Simulation summary

Q: What does HSE06@PBE give for BAl₂As₂Sb (space group Imm2)?
A: The calculated direct gap Eg,dir is 2.131 eV.

Q: What does MACE-MPA-0 (machine-learned potential) give for B3Al2As5 (space group C2)?
A: The ΔEf is 0.00 eV atom⁻¹.

Measurements on Si3N4 (P63/m) find a volume of 10.39 Å³/atom (150 K, diffraction).
Task: estimate the PBEsol result for gamma-silicon nitride (space group Fd-3m).
Answer: mean atomic volume 8.3 Å3/atom

Q: What does optB86b-vdW give for CuAl5 (space group P-3m1) (-3% uniaxial strain along [0001])?
A: The mean atomic volume is 15.5 Å3/atom.

Task: estimate the MACE-MPA-0 (machine-learned potential) result for Mg₂CdZnO₄ (space group P4/mmm) (remark: without LO-TO splitting).
Answer: highest phonon wavenumber at q = 0 (without LO–TO splitting) 535 cm^-1

Q: What does PET-OMat-S (machine-learned potential) give for Mo₃Ru₅ (space group Pmm2) (+3% biaxial strain in the (001) plane)?
A: The E(ε) − E(0) is 35.95 meV/atom and the mean in-plane stress (negative in compression) is 12.86 GPa.

Task: estimate the PBE result for ZrTiSi₂ (space group P2₁/m) (+0.8% biaxial strain in the (001) plane).
Answer: density of states within about 0.2 eV of the Fermi energy 0.304 states/eV per atom, E(ε) − E(0) 1.607 meV/atom and mean in-plane stress (negative in compression) 2.080 GPa

Task: estimate the revTPSS result for TaNbO5 (space group I4mm).
Answer: calculated direct gap Eg,dir 1.405 eV

Measurements on CoSi2 (Fm-3m) find a formation enthalpy of -24.6 kcal/mol (298 K).
Q: What does PET-OMat-S (machine-learned potential) give for fluorite-type cobalt disilicide?
A: The ΔEf is -0.44 eV atom⁻¹.

Task: estimate the r2SCAN+D3(BJ) result for Ga₃ScO₆ (space group R-3) (R-3 order with 29% unlike pairs).
Answer: ΔEf -2.53 eV atom⁻¹

Task: estimate the PBE result for matlockite (PbFCl) (remark: without LO-TO splitting).
Answer: highest phonon wavenumber at q = 0 (without LO–TO splitting) 276 cm^-1

Task: estimate the rev-vdW-DF2 result for PdAu (space group R-3m) (-1.2% uniaxial strain along [1-100]).
Answer: calculated VBM–CBM gap 0.00 eV

Q: What does PBEsol give for Sr₂SnTiO₆ (space group P4/mmm)?
A: The density ρ is 5.763 g/cc, the mean nearest-neighbour distance is 2.120 Å, the lattice constant a is 3.987 Å, the unit-cell parameter c is 7.935 Å and the mean distance between the tin site and the 6 closest atoms is 2.015 Å.

As measured, unstrained SiZrO4 (I41/amd) has a volume of 10.91 Å³/atom (diffraction).
Q: What does rigid-ion Morse (force field) give for SiZrO4 (space group I-4m2) (-2.4% biaxial strain in the (001) plane) (remark: doubtful: it relaxed to a cell whose proportions differ from the given one's by over 8%)?
A: The mean atomic volume is 11.5 Å3/atom.

Q: What does LDA give for NiAs-type NiTe (space group P63/mmc) (remark: doubtful)?
A: The density of states within about 0.2 eV of the Fermi energy is 0.577 states/eV per atom.

In experiments on unstrained Ga0.5In0.5Sb (alloy, F-43m), the band gap is 0.43 eV.
Q: What does WC give for CuPt-ordered InGaSb2 (space group R3m) (+2% biaxial strain in the (0001) plane)?
A: The calculated VBM–CBM gap is 0.00 eV.

Task: estimate the PBEsol result for cubic perovskite lanthanum gallate (remark: without LO-TO splitting).
Answer: highest phonon wavenumber at q = 0 (without LO–TO splitting) 658 cm^-1

Task: estimate the PET-OMat-S (machine-learned potential) result for RuCoAl2 (space group Fm-3m).
Answer: ΔEf -0.63 eV atom⁻¹

Measurements on KBr (Fm-3m) find a volume of 35.69 Å³/atom (diffraction).
Task: estimate the r2SCAN+D4 result for KBr (potassium bromide) (space group F-43m).
Answer: mean atomic volume 49.5 Å3/atom

Q: What does PBEsol give for InAlSb₂ (space group P-4m2) (+2.4% uniaxial strain along [001], other dimensions held)?
A: The mean nearest-neighbour distance is 2.729 Å, the smallest first-neighbour distance of aluminum is 2.700 Å and the longest Al–neighbour distance in the first coordination sphere is 2.700 Å.

Task: estimate the r2SCAN result for Mg₃Cd₂Zn₃S₈ (space group Cmm2) (on the lattice of Mg3Cd2Zn3Se8).
Answer: electron band mass 0.21 mₑ

Q: What does LDA give for InGa2PAs2 (space group P3m1) (+3% uniaxial strain along [11-20])?
A: The mean atomic volume is 23.7 Å3/atom.

Task: estimate the r2SCAN result for Co4Al3Fe (space group Im-3m).
Answer: ΔEf -0.45 eV atom⁻¹

Q: What does PBE give for TiSi₄C₅ (space group R3m)?
A: The calculated direct gap Eg,dir is 1.445 eV.

Task: estimate the LDA result for Cd₅SSe₂Te₂ (space group Imm2).
Answer: mean atomic volume 23.3 Å3/atom

Q: What does PBEsol give for ZrTiIr₄ (space group F-43m) (at 5 GPa)?
A: The mean atomic volume is 15.8 Å3/atom.

Q: What does WC give for a sheet of HfSe2 (on the lattice of NbSe2)?
A: The calculated VBM–CBM gap is 0.00 eV.

Task: estimate the PBE+D3(BJ) result for In₆AlPAs₆ (space group Cm) (remark: doubtful: it includes the strain energy of another functional's geometry).
Answer: ΔEf -0.22 eV atom⁻¹

Q: What does HSE06 give for SrSc₂TiO₆ (space group R32)?
A: The calculated direct gap Eg,dir is 3.616 eV.

Q: What does SevenNet-l3i5+D3(BJ) (machine-learned potential) give for Na₂ZnHfO₄ (space group C2/m)?
A: The lowest optical phonon frequency at Γ (imaginary shown as negative) is 103.4 cm^-1.

Q: What does HSE06 give for VMoSe₃S (space group P3m1) (at 2 GPa)?
A: The max. atomic spin moment ms is 1.103 μB.

Task: estimate the PBE result for Mg₂Pt₂TlHgSi₂ (space group P3m1).
Answer: mean atomic volume 20.8 Å3/atom